Simulation summary

According to PBE, L12 LuGa$_3$ has a lattice constant a of 4.219 Å, a density of 8.492 g/cm³ and a mean distance to the nearest neighbour of 2.983 Å. In the lab, it shows a = 4.169 Å (diffraction).

At the PBEsol level, Sc2AlBi3 (space group P-6m2) shows a density of states within about 0.2 eV of the Fermi level of 0.353 states/eV per atom.

According to PBEsol, GeSi$_3$ (space group C2/m) (at p = 1 GPa) has a lowest optical phonon at the zone centre (negative if imaginary) of 85.96 cm⁻¹.

According to PBEsol, Mo$_2$CoNi (space group Pmmm) (remark: doubtful: it includes the strain energy of another functional's geometry) has a formation energy of 0.00 eV per atom.

At the LDA level, BPO$_4$ (space group I222) (uniaxial [100] strain of +3%) shows an electron effective mass of 1.07 electron masses.

At the optB88-vdW level, CoAuAs2S2 (space group P21) (-1.5% biaxial strain in the (010) plane) shows a density of states within about 0.4 eV of the Fermi level of 0.501 states/eV per atom.

According to PET-MAD-S 1.6 (machine-learned potential), Ge$_2$Al$_2$Te$_5$ (space group P$\bar{3}$m1) (remark: doubtful: it includes the strain energy of another functional's geometry) has a formation energy of -0.27 eV per atom.

According to PBE+D3, tetragonal LiInO$_2$ ((001) biaxial strain, ε = -3.6%) has a lowest optical phonon at the zone centre (negative if imaginary) of 91.64 cm⁻¹.

According to PBEsol, Li$_4$GaH$_4$ (space group I4/m) has a volume of 9.7 Å³ per atom.

At the PBE level, Cu$_2$NCl (space group P4$_2$) shows a density of states within about 0.4 eV of the Fermi level of 0.606 states/eV per atom, a spin polarisation near the Fermi level of 24.91 % and a largest spin moment on one atom of 0.365 μB.

At the PET-OMat-S (machine-learned potential) level, HfTiO$_4$ (space group P2/c) ((001) biaxial strain, ε = -0.8%) shows an energy relative to the unstrained cell of 1.574 meV/atom and a mean in-plane stress, positive in tension of -2.817 GPa.

At the PBEsol level, KTlAl$_2$F$_8$ (space group Cmmm) ((001) biaxial strain, ε = +1%) shows a longest distance from K to its first shell of neighbours of 2.891 Å and a strain normal to the (001) plane of -0.462 %.

According to LDA (VWN), MoTe2 (space group Pa-3) has a magnetic moment of 0.61 μB per atom.

According to rev-vdW-DF2, WMo$_3$Te$_8$ (space group Pmm2) ((010) biaxial strain, ε = -1.6%) has a hole mass (harmonic mean over directions) of 0.669 m_e and a mean in-plane stress, positive in tension of -2.571 GPa.

According to PBEsol, FeAsS (space group P21/c) (+4.5% shear strain between [100] and [010]) has a mean distance to the nearest neighbour of 2.215 Å, a shortest distance from S to its first shell of neighbours of 2.141 Å and a longest distance from S to its first shell of neighbours of 2.415 Å.

At the r2SCAN+rVV10 level, SnGeO2 (space group P4/nmm) (-3% biaxial strain in the (001) plane) shows a lattice constant a of 3.571 Å, a lattice constant c of 9.221 Å, a density of 6.307 g/cm³, a mean distance to the nearest neighbour of 2.110 Å, a shortest distance from Sn to its first shell of neighbours of 2.166 Å and a longest distance from Sn to its first shell of neighbours of 2.166 Å.

At the PBE level, Al$_3$O$_4$ (space group Imma) shows a density of states within about 0.4 eV of the Fermi level of 0.173 states/eV per atom.

According to MACE-MPA-0 (machine-learned potential), ScCu2GaO4 (space group P-3m1) has a lowest optical phonon at the zone centre (negative if imaginary) of 51.16 cm⁻¹.

According to PBE, ZrAlB4 (space group Pmmm) (+2% biaxial strain in the (001) plane) has a volume of 9.8 Å³ per atom.

At the PBE level, VCr2O6 (space group Cmmm) shows a density of states within about 0.4 eV of the Fermi level of 0.360 states/eV per atom, a spin polarisation near the Fermi level of 92.89 % and a largest spin moment on one atom of 2.202 μB.

According to SevenNet-0 (machine-learned potential), SnSSe (space group R3m) (uniaxial [1$\bar{1}$00] strain of +1.6%) has an energy relative to the unstrained cell of 0.775 meV/atom and a uniaxial stress, positive in tension of 0.582 GPa.

According to r²SCAN, LiBiF$_6$ (space group R$\bar{3}$) (remark: doubtful: it includes the strain energy of another functional's geometry) has a formation energy of -2.35 eV per atom.

At the CHGNet 0.3.0 (machine-learned potential) level, GeFe$_2$O$_4$ (space group Fd$\bar{3}$m) (uniaxial [111] strain of -1.6%) shows a volume of 11.0 Å³ per atom. Experimentally, unstrained GeFe2O4 (Fd-3m) has a volume of 10.63 Å³/atom (diffraction).

At the PBE level, Mn$_2$AlB$_2$ MAB phase (spins antiparallel between neighbouring (001) planes) shows a volume of 9.1 Å³ per atom. As measured, Mn2AlB2 (Cmmm) has a volume of 9.35 Å³/atom (diffraction).